In2GaSb3 (Imm2, #44) by r2SCAN -> lattice constant a 4.535 Å, lattice constant b 13.60 Å, lattice constant c 6.420 Å, density 5.574 g/cm³, mean distance to the nearest neighbour 2.720 Å, shortest distance between two atoms 2.658 Å
gallium(II) selenide, two-dimensional structure by PBEsol -> lattice constant a 3.765 Å, height between the outermost atoms 4.789 Å
Si3CGe2 (I-4m2, #119) by PBEsol -> lattice constant a 3.621 Å, lattice constant c 15.66 Å, density 3.907 g/cm³, mean distance to the nearest neighbour 2.191 Å, shortest distance between two atoms 2.054 Å
GeSi9 (Imm2) by PBEsol -> lattice constant a 3.868 Å, lattice constant b 19.31 Å, lattice constant c 5.457 Å
ordered Sn0.2Si0.3Ge0.5 (C2, #5), C atom occupying a Ge lattice site (C_Ge) (site 2 of 3), 20% C by r2SCAN -> lattice constant a 12.44 Å, lattice constant b 5.549 Å, lattice constant c 8.661 Å, mean distance from the doped site to its 4 nearest neighbours 2.086 Å, change in volume per atom -11.96 %
ordered W0.5Mo0.5O3 (Pm, #6) by rVV10 -> lattice constant a 3.876 Å, lattice constant b 3.746 Å, lattice constant c 7.290 Å, density 6.062 g/cm³, mean distance to the nearest neighbour 1.791 Å, β of the conventional cell 103.4 °
ZrWC2 (P-6m2, #187), Hf atom occupying a Zr lattice site (Hf_Zr), 25% Hf by PBEsol -> lattice constant a 3.034 Å, lattice constant c 5.773 Å, mean distance from the doped site to its 6 nearest neighbours 2.343 Å, change in volume per atom -0.411 %
half-Heusler yttrium platinum antimonide by PBEsol -> lattice constant a 6.530 Å; vs experiment: a = 6.538 Å (polycrystal, powder X-ray diffraction at room temperature)
hafnium(IV) selenide (P-3m1, #164), Sc atom occupying a Hf lattice site (Sc_Hf), under -1.5% of biaxial strain in the (0001) plane, 1 in 9 by PBE+D3(BJ) -> lattice constant a 3.660 Å, lattice constant c 6.054 Å, mean distance from the doped site to its 6 nearest neighbours 2.671 Å, change in volume per atom -0.964 %
monoclinic indium(II) selenide by PBE+D3(BJ) -> lattice constant a 11.85 Å, lattice constant b 4.127 Å, lattice constant c 4.504 Å, density 6.252 g/cm³, mean distance to the nearest neighbour 2.683 Å, β of the conventional cell 110.8 °; vs experiment: InSe (phase not stated): density = 5560 kg/m³
ordered Hg0.5Zn0.5Se0.5Te0.5 (R3m, #160), Au atom occupying a Hg lattice site (Au_Hg), 14.3% Au by LDA -> lattice constant a 4.202 Å, lattice constant c 21.24 Å, mean distance from the doped site to its 4 nearest neighbours 2.616 Å, change in volume per atom -1.583 %
wurtzite SiGe (P63mc) by r2SCAN -> lattice constant a 3.904 Å, lattice constant c 6.455 Å
LuSF (R-3m, #166) by PBEsol -> lattice constant a 3.890 Å, lattice constant c 24.70 Å; vs experiment: a = 3.975, c = 24.629 Å (diffraction)
ordered Cd0.5Hg0.5Te (R3m, #160), Sb atom occupying a Hg lattice site (Sb_Hg), 1 in 7 by PBE -> lattice constant a 4.725 Å, lattice constant c 23.22 Å, mean distance from the doped site to its 4 nearest neighbours 3.022 Å, change in volume per atom 2.192 %
Sc3Al2N5 (C2/m) by r2SCAN -> lattice constant a 10.19 Å, lattice constant b 3.080 Å, lattice constant c 7.528 Å, density 4.190 g/cm³, mean distance to the nearest neighbour 2.098 Å, β of the conventional cell 119.7 °
zinc diiodide (P-3m1, #164) by rev-vdW-DF2 -> lattice constant a 4.054 Å, lattice constant c 6.744 Å, density 5.523 g/cm³, mean distance to the nearest neighbour 2.855 Å, mean distance from Zn to its 6 nearest neighbours 2.855 Å; vs experiment: a = 4.25, c = 6.54 Å (CdI2 type), density = 4.7 g/cm³ (CdI2 type)
Hf3S4Se2 (P-3m1, #164), As atom occupying a S lattice site (As_S) (site 1 of 2), 25% As by PBE+D3(BJ) -> lattice constant a 3.598 Å, lattice constant c 17.92 Å, mean distance from the doped site to its 3 nearest neighbours 2.792 Å, change in volume per atom -0.439 %
In2AsN (P-4m2, #115) by PBEsol -> lattice constant a 3.900 Å, lattice constant c 5.561 Å
GaHfP2F (Amm2) by PBEsol -> lattice constant a 7.455 Å, lattice constant b 3.802 Å, lattice constant c 6.573 Å, density 5.868 g/cm³, mean distance to the nearest neighbour 2.325 Å, mean distance from Hf to its 6 nearest neighbours 2.607 Å
HfTi2N3 (P-3m1, #164), Sn atom occupying a Ti lattice site (Sn_Ti), 1 in 8 by PBEsol -> lattice constant a 3.092 Å, lattice constant c 7.478 Å, mean distance from the doped site to its 6 nearest neighbours 2.172 Å, change in volume per atom 2.955 %
indium monobismuthide (P4/nmm, #129) by PBEsol -> lattice constant a 4.888 Å, lattice constant c 4.864 Å, density 9.252 g/cm³, mean distance to the nearest neighbour 3.120 Å, shortest distance between two atoms 3.120 Å; vs experiment: a = 5.015, c = 4.771 Å (B10)
beta-dimagnesium silicate, Al atom occupying a Mg lattice site (Al_Mg) (site 1 of 3), 1 in 8 by PBEsol -> lattice constant a 5.749 Å, lattice constant b 11.33 Å, lattice constant c 8.192 Å, mean distance from the doped site to its 6 nearest neighbours 1.930 Å, change in volume per atom -1.465 %
Fe2InSb (P21, #4) by PBEsol -> lattice constant a 5.015 Å, lattice constant b 4.969 Å, lattice constant c 5.061 Å, density 9.197 g/cm³, mean distance to the nearest neighbour 2.547 Å, β of the conventional cell 94.32 °
titanium monosilicide (Cmmm, #65), Nb atom occupying a Ti lattice site (Nb_Ti), under +1.2% of biaxial strain in the (100) plane, 1 in 16 by PBEsol -> lattice constant a 3.573 Å, lattice constant b 4.176 Å, lattice constant c 3.831 Å, mean distance from the doped site to its 12 nearest neighbours 2.756 Å, change in volume per atom 0.074 %